Computed values

According to PET-MAD-S 1.6 (machine-learned potential), B4P3N (P-43m) has an average volume per atom of 10 A^3/atom.
According to r2SCAN, trigonal ordered AlP0.5As0.5 (#156) has an average volume per atom of 22 A^3/atom.
According to PBEsol, monoclinic Ge2Sb2Se2Te3 (#8) has an average volume per atom of 28 A^3/atom.
At the LDA level, cubic RbKW2O6 (#225) shows an average volume per atom of 12 A^3/atom.
At the PBE level, monoclinic Y2TaNbO8 (#3) shows an average volume per atom of 13 A^3/atom.
According to PBEsol, MgCd3O4 (Cmc21) has an average volume per atom of 15 A^3/atom.
According to MACE-MPA-0 (machine-learned potential), Ca4PSbO (I4mm) has an average volume per atom of 25 A^3/atom.
At the LDA level, Sn2Si4C5Ge (Cm) shows an average volume per atom of 13 A^3/atom.
According to PET-MAD-S 1.6 (machine-learned potential), Ga4P3N (P-43m) has an average volume per atom of 18 A^3/atom.
At the MACE-MPA-0 (machine-learned potential) level, Pd (Cmcm) shows an average volume per atom of 16 A^3/atom. In the lab, Pd (Fm-3m) shows a volume of 14.71 Å³/atom (diffraction).
At the SevenNet-0 (machine-learned potential) level, NiFe (R-3m) shows an average volume per atom of 11 A^3/atom. Experimentally, NiFe (P4/mmm) has a volume of 11.49 Å³/atom (diffraction).
At the PET-MAD-S 1.6 (machine-learned potential) level, orthorhombic Ag2CuAl2 (#71) shows an average volume per atom of 15 A^3/atom.